Calculated properties

1. cubic diamond (carbon): rSCAN Poisson's ratio (Hill) 0.068, empirically predicted hardness H_V 83.69 GPa, polycrystalline P-wave velocity 18.35 km/s, transverse acoustic velocity v_T in polycrystalline form 12.50 km/s, elastic Debye temperature θ_D 2281 K; vs observed: Poisson's ratio = 0.07 (diamond, CVD), hardness = 8000 kgf/mm² (diamond), longitudinal speed of sound = 18000 m/s, or 18 km/s (diamond), transverse speed of sound = 12.8 km/s (diamond), Debye temperature = 1860 K (diamond, approximate)
2. Na₃ScF₂I₄ [I4/mmm, tetragonal]: r2SCAN computed electronic band gap 3.01 eV
3. CsLaTi₂Se₆ [P-6m2, hexagonal]: LDA (remark: doubtful: it includes the strain energy of another functional's geometry) heat of formation -1.29 eV/atom
4. Mo₃Fe₃Sn₂ [Amm2, orthorhombic]: PBEsol lattice parameter a 4.465 Å, lattice constant b 5.509 Å, unit cell dimension c 9.865 Å, crystal density 9.482 g/cm^3, mean nearest-neighbor separation 2.591 Å, d_min(Sn–first shell) 2.722 Å
5. BaTl₂ [P6/mmm, hexagonal]: r2SCAN crystal density 8.629 g/cm^3, mean nearest-neighbor separation 3.295 Å, lattice parameter a 5.317 Å, unit cell dimension c 4.293 Å, average distance from the Tl site to its 3 nearest neighbors 3.070 Å
6. zircon-type lutetium orthophosphate: MACE-MPA-0 (machine-learned potential) heat of formation -3.24 eV/atom; vs observed: formation enthalpy = -1956 kJ/mol (powder, 298.15 K, oxide-melt solution calorimetry)
7. ordered InGa₀.₅Al₀.₅O₃ [R3, rhombohedral]: PBE+D4 (remark: doubtful: it includes the strain energy of another functional's geometry) heat of formation -2.07 eV/atom
8. rutile germania [P4₂/mnm, tetragonal]: rigid-ion Morse (force field) (remark: without LO-TO splitting) highest phonon wavenumber at q = 0 (without LO–TO splitting) 974 cm^-1; vs observed: highest zone-centre phonon = 873 cm⁻¹ (rutile-type, 300 K, micro-Raman spectroscopy)
9. HfSc₃ [P-6m2, hexagonal]: LDA incompressibility 75 GPa
10. ZnSiAsSb [R3m], +0.5% biaxial strain in the (0001) plane: SevenNet-l3i5 (machine-learned potential) atomic volume 25.3 Å^3/atom
11. Zr₄MgGeC₂ [P-6m2, hexagonal]: PBEsol density of states within about 0.2 eV of the Fermi energy 0.583 states/eV per atom
12. MnP-type PdSn, -2% (100) biaxial strain: PET-OMat-S (machine-learned potential) elastic strain energy 3.078 meV/atom, average in-plane stress (σ_xx + σ_yy)/2 (tensile > 0) -1.342 GPa
13. matlockite (PbFCl) [P4/nmm], -2.25% biaxial strain in the (001) plane, other dimensions held: PBEsol lowest optical-branch frequency at the BZ center (negative for an imaginary mode) 50.92 cm^-1
14. PbCaZrTiO₆ [F-43m, cubic]: PBE (remark: doubtful) harmonic mean of the directional hole effective masses 1.512 m₀
15. SrCuOS [Pm, monoclinic]: LDA d_min(S–first shell) 2.139 Å, maximum first-shell S–neighbour separation r_max 2.575 Å
16. Rh [Fm-3m]: PBE C44 185.8 GPa, Poisson's ratio (Hill) 0.251, polycrystalline P-wave velocity 6.167 km/s, transverse acoustic velocity v_T in polycrystalline form 3.554 km/s, elastic Debye temperature θ_D 486.9 K; vs observed: C44 = 184.1 GPa (single crystal, 300 K), Poisson's ratio = 0.26 (fcc, 298 K, annealed), longitudinal speed of sound = 6194 m/s (fcc), transverse speed of sound = 3470 m/s, Debye temperature = 480 K (fcc)
17. NbTaS2Se2 [P3m1], -1.5% biaxial strain in the (0001) plane: PBE+D3(BJ) lattice parameter a 3.312 Å, unit cell dimension c 12.33 Å, crystal density 7.032 g/cm^3, mean nearest-neighbor separation 2.495 Å, d_min(S–first shell) 2.444 Å, maximum first-shell S–neighbour separation r_max 2.451 Å
18. MgZn₅O₆ [P31m, trigonal], -1.5% (0001) biaxial strain: SevenNet-l3i5+D3(BJ) (machine-learned potential) elastic strain energy 3.479 meV/atom, average in-plane stress (σ_xx + σ_yy)/2 (tensile > 0) -3.105 GPa
19. Sc₃CoBC₃ [Cm, monoclinic]: SevenNet-0 (machine-learned potential) atomic volume 11.6 Å^3/atom
20. Sc₃GaO₆ [R3, rhombohedral], external pressure of 10 GPa: PBEsol volumetric change -5.684 %
21. Ga₂AsBi [P3m1, trigonal], -2% strain applied along the [1-100] axis: PBE computed electronic band gap 0.00 eV
22. Sn₂GeSe₆ [P-31m, trigonal], (0001) biaxial strain, ε_∥ = +2.4%, ε_⊥ = 0: rev-vdW-DF2 elastic strain energy 10.95 meV/atom, average in-plane stress (σ_xx + σ_yy)/2 (tensile > 0) 2.840 GPa
23. NaCuO [I4/mmm, tetragonal], -2.4% (001) biaxial strain: PBE (remark: doubtful) average in-plane stress (σ_xx + σ_yy)/2 (tensile > 0) -3.131 GPa
24. trigonal tellurium [P3₁21, trigonal], -2.25% strain applied along the [11-20] axis: PET-OMAD-S (machine-learned potential) elastic strain energy 1.607 meV/atom, tension-positive uniaxial stress -0.579 GPa